Nb₂Se₅ in C2/m by PBE+D2 -> calculated bandgap energy 0.0 eV
Li₂SiO₃ (lithium metasilicate) in Cmc2₁ by rigid-ion Morse (force field) -> volume per atom 10 Å³ per atom; vs expt.: volume 9.83 Å³/atom (298 K, diffraction)
Pb₄SSe₃ in Imma by PBEsol (remark: doubtful: the gap is so narrow that the bands may be crossed or inverted) -> calculated bandgap energy 0.1 eV
LiZnPS₄ (lithium zinc thiophosphate) in I4̄, -3% isotropic strain within the (001) plane by PBEsol -> volume per atom 20 Å³ per atom; vs expt.: unstrained LiZnPS4 (I-4): volume 20.96 Å³/atom (diffraction)
NiClBr, nanosheet by HSE06 -> largest atomic spin magnetic moment 1.589 μB
NaHgBr2 in R-3m, on the lattice of NaAuBr2 by PBEsol -> density of states N(E) averaged over approximately EF ± 0.2 eV 0.783 states/eV per atom, mean carrier speed at the Fermi energy 2.492 10⁵ m/s
YScInN₃ in C2/m by GLLB-SC -> calculated Eg (direct) 2.950 eV
BaSnO₂ in P4mm by r²SCAN -> volume per atom 19 Å³ per atom
SiGe in P3m1 by GW (G0W0 from PBE) -> calculated Eg (direct) 1.083 eV
Hg4S3Te in P3m1 by HSE06 -> calculated bandgap energy 0.0 eV
LiLaHfTiO₆ in F4̄3m by PBE (remark: doubtful) -> effective mass of electrons 0.66 m₀
Hf₂ZrTiO₈ in C222, +1.2% isotropic strain within the (001) plane by PBEsol -> volume per atom 13 Å³ per atom
ZrTi3S8 in C222, -0.5% biaxial strain in the (001) plane by PBE -> volume per atom 21 Å³ per atom
trigonal Te in P3121 by PBE -> calculated Eg (direct) 0.191 eV; vs expt.: band gap 0.32 eV (trigonal, quoted from earlier literature)
CdZnS2 in R3m by PBEsol -> a-axis lattice constant 3.940 Å, unit-cell parameter c 39.23 Å, mass per unit volume 4.570 g/cc, mean NN distance 2.391 Å
Li2MgPb in P63/mmc by PBEsol -> a-axis lattice constant 4.860 Å, unit-cell parameter c 8.642 Å, mass per unit volume 4.610 g/cc, mean NN distance 2.836 Å, d_min(Pb–first shell) 2.806 Å, maximum first-shell bond length around lead 3.161 Å